Computed values

| Compound | Space group | Case | Functional | Result | measured |
|---|---|---|---|---|---|
| La2Pd3Cu14 | R-3m | - | r2SCAN | heat of formation -0.18 eV atom⁻¹ | - |
| LuB2C4 | Cmmm | - | a learned potential, which relaxed it where DFT didn't | MLIP-relaxed volume 9.58 A^3/atom; energy of formation from structural optimisation using only a machine-learning force field -0.276 eV atom⁻¹; ML-potential energy above competing phases at the potential's own optimised structure 102 meV atom⁻¹ | - |
| Ti2N | P-3m1 | - | r2SCAN | ρ_calc 4.93 g cm⁻³; crystal binding energy relative to isolated atoms 6.15 eV atom⁻¹; density of states at the Fermi energy 0.75 per eV per atom | Ti2N (P42/mnm): density = 4.913 g/cm³ (X-ray density) |
| AgCoCrF6 | Pc | - | r2SCAN+U | heat of formation -2.36 eV atom⁻¹ | - |
| Ba2SrCl6 | P-6 | - | HSE06 | computed Eg 5.99 eV | - |
| Li3SCl | R3c | - | r2SCAN | mean atomic volume 17.6 A^3/atom | - |
| Ni3GeAs5 | Pmn21 | - | r2SCAN | net magnetic moment μ 0.00 μB per atom | - |
| Cs2SbICl5 | Cmmm | - | HSEsol | heat of formation -1.39 eV atom⁻¹ | - |
| Li2MgSiS4 | Pmn21 | - | PBE | mean atomic volume 20.5 A^3/atom | - |
| PbO | Cmcm | - | r2SCAN | net magnetic moment μ 0.00 μB per atom | - |
| perite (PbBiO2Cl) | - | - | HSE06+D3 | computed Eg 2.98 eV | optical gap = 2.45 eV (at an unstated temperature, by diffuse reflectance, on a powder) |
| α-NaVO3 | - | - | HSE06 | computed smallest valence-to-conduction band separation at the same k-point 4.90 eV | band gap = 3.1 eV (powder, 295 K, diffuse reflectance) |
| Li4AgCl5 | I4/m | - | r2SCAN | ρ_calc 2.89 g cm⁻³; crystal binding energy relative to isolated atoms 3.33 eV atom⁻¹ | - |
| SrI2 | R-3m | - | r2SCAN+rVV10 | net magnetic moment μ 0.00 μB per atom | - |
| LiMnF3 | R3 | - | r2SCAN | highest magnetic moment on any atom 4.20 μ_B; μ0M 0.52 T; FM stabilisation energy against the most favourable competing order -12 meV per magnetic atom | - |
| BaCrO3 | P63/mmc | double counting: following, kelvin: 600 | PBEsol+DMFT at 600 K | magnetic-ion character at the poorer band edge in DMFT, set to 0 if gapless or if a wide band determines the gap 0.0 % | - |